Computed values

SrCu2Al2 (space group I4/mmm) by DFT-r2SCAN → volume per atom 19.1 A^3/atom
SnO (space group Pbcm) by r2SCAN+rVV10 → volume per atom 17.7 A^3/atom; vs experiment: SnO (P4/nmm): volume = 18.13 Å³/atom (296 K, diffraction)